Computed values

| crystal | space group | system | method | remark | result | measured |
|---|---|---|---|---|---|---|
| AgNCO | P2₁/m | Ru substituting for Ag (Ru_Ag), 1 in 8 | rVV10 | doubtful | calculated widest band gap in the vicinity of the Fermi level 1.089 eV | - |
| ε-indium monoselenide | P6̄m2 | Y substituting for In (Y_In) (site 1 of 2), 6.25% Y | HSE06+D3 | - | calculated widest band gap in the vicinity of the Fermi level 0.915 eV; calculated energy gap between occupied and unoccupied states 0.915 eV | undoped InSe (P-6m2): band gap 1.31 eV (4 K, near-band-edge photoluminescence peak) |
| Zn₂PdTa | P4/mmm | neutral vacancy on the Pd sublattice (V_Pd), 32-atom cell | HSE06 | - | DOS within ~0.4 eV of EF 0.346 states/eV per atom | - |
| InSc₃S | R3̄m | Bi substituting for In (Bi_In), 1 in 7 | PET-OMAD-S (machine-learned potential) | - | substitution energy E_sub -0.15 eV | - |
| In₂RuMg | Cmcm | Os substituting for Ru (Os_Ru), 1 in 6 | r²SCAN+rVV10 | - | substitution energy E_sub 0.78 eV | - |
| CaSr₄S₅ (100) surface | I4/mmm | 6.3 Å film | mBEEF | - | conduction band minimum below the vacuum level 2.35 eV | - |
| CrHf₂N₃ | P3̄m1 | Fe substituting for Cr (Fe_Cr), 1 in 8 | r2SCAN | - | DOS within ~0.4 eV of EF 0.265 states/eV per atom; spin polarisation near the Fermi level -29.06 %; net spin magnetisation per cell 18.23 μB; maximum local spin moment 3.184 μB | - |
| β1-ThK₂F₆ | - | O substituting for F (O_F) (10-fold site), 16.7% O | HSE06 | - | calculated widest band gap in the vicinity of the Fermi level 3.726 eV; calculated energy gap between occupied and unoccupied states 3.673 eV; net spin magnetisation per cell 1 μB; maximum local spin moment 0.919 μB | - |
| In3Ga2P4As | Cm | neutral In-on-Ga antisite (site 1 of 2), 30-atom cell, from the pure elements | AM05 | doubtful: it includes the strain energy of another functional's geometry | E_form 0.29 eV | - |
| Pb₇Se₄Te₃ | Cm | - | HSE06 | - | calculated widest band gap in the vicinity of the Fermi level 0.888 eV; calculated energy gap between occupied and unoccupied states 0.888 eV | - |
| MnHfAs2 | P-3m1 | neutral Mn vacancy, 32-atom cell | r²SCAN+rVV10 | - | DOS within ~0.4 eV of EF 0.297 states/eV per atom; spin polarisation near the Fermi level 8.68 %; net spin magnetisation per cell 28.05 μB; maximum local spin moment 4.126 μB | - |
| zinc cyanamide | I4̄2d | - | HSE06 | - | calculated band gap 4.86 eV | band gap 4.32 eV (indirect gap) |
| RbO₂F₂ (010) surface | C2/m | 8.8 Å film | r2SCAN | - | ionisation energy 6.37 eV | - |
| Ni₃Pt₃Ge₂Si₄ | Pmm2 | Ga substituting for Si (Ga_Si) (site 3 of 4), 1 in 16 | r2SCAN | - | DOS within ~0.4 eV of EF 0.249 states/eV per atom | - |
| AlInAs₂ | Amm2 | neutral vacancy on the As sublattice (V_As) (next to 3 Al, 1 As and 1 In), 48-atom cell | r2SCAN | - | average outward breathing displacement of the defect's nearest neighbours 0.164 Å; largest displacement of a host atom 0.663 Å | - |
| Pt₂GeSi₂ (010) surface | P2₁/m | 3.6 Å film | HSEsol+SOC | doubtful: it includes the strain energy of another functional's geometry | specific surface energy 1.23 J/m² | - |
| AlMg₃Sr₄ | P4/mmm | - | r²SCAN+rVV10 | doubtful: it includes the strain energy of another functional's geometry | heat of formation -0.07 eV per atom | - |
| ZnNdAsO (101) surface | P4/nmm | 3.6 Å film | PBEsol | - | net magnetization 0.75 μB/atom | - |
| AgRhCaSrN | Pmmm | - | PBEsol | - | aggregate shear-wave velocity VS 2.591 km/s; Debye temperature from elastic constants 316.2 K | - |
| AuCaBa₂ | P4/mmm | neutral vacancy on the Au sublattice (V_Au), 32-atom cell, from the pure elements | r2SCAN | - | E_form 1.68 eV | - |
| Ge₉Si₅ | Cm | neutral Si on the Ge site (Si_Ge) (site 8 of 9), 42-atom cell, Si-rich | HSE06 | doubtful: it includes the strain energy of another functional's geometry | E_form 0.03 eV | - |
| HgZn4Te5 | Cm | - | PBEsol | - | calculated widest band gap in the vicinity of the Fermi level 0.482 eV; calculated energy gap between occupied and unoccupied states 0.482 eV | - |
| Ga₃Co₇ (110) surface | C2/m | 7.6 Å film | PBEsol | - | specific surface energy 2.39 J/m² | - |
| Pd₃Ca₂ | Cmce | - | r²SCAN+rVV10 | - | atomic volume 20.8 Å³/atom | - |